DFT results

formula, symmetry, case, method, remark, calculated VBM–CBM gap [eV], measured
orthorhombic Cd2ZnS2Se, Cmc2_1, -, DFT-HSE06, -, 2.26, -
monoclinic In3B2As2Sb3, Cm, -, DFT-HSE06, -, 0.00, -
monoclinic Sr3MoO6, P2_1/c, P = 2 GPa, N12, -, 2.33, -
tetragonal SnTiO3, I4/m, at the lattice parameters of PbTiO3, HSEsol, -, 2.30, "unstrained SnTiO3 (R-3): band gap 1.82 eV (powder, diffuse reflectance)"
tetragonal Sn2TiO4, P4_2/mbc, +3% [110] uniaxial strain, mBEEF, -, 1.32, "unstrained Sn2TiO4 (P42/mbc): band gap 1.5 eV (powder, surface photovoltage spectroscopy)"
tetragonal CaTiO3, I4/mcm, "+1.5% [110] uniaxial strain, lateral dimensions fixed", evGW0@r²SCAN, -, 4.29, unstrained CaTiO3 (Pnma): band gap 3.5 eV (powder)
CoIr3, Pm-3m, -, HSE03, -, 0.00, -
tetragonal BaRu2GeP, I4mm, -, DFT-r2SCAN, -, 0.00, -
cubic Na2LiGaF6, Fm-3m, -, DD-r²SCANH, -, 12.24, -
CrNi, P4/mmm, -, DFT (LDA), -, 0.00, -
orthorhombic MnSnSb2O8, Cmmm, -, PBEsol+DMFT, not the ground state, 0.84, -
CrNi3, Pmmm, "+1.5% biaxial strain in the (001) plane, other dimensions held", DFT-PBEsol, -, 0.00, -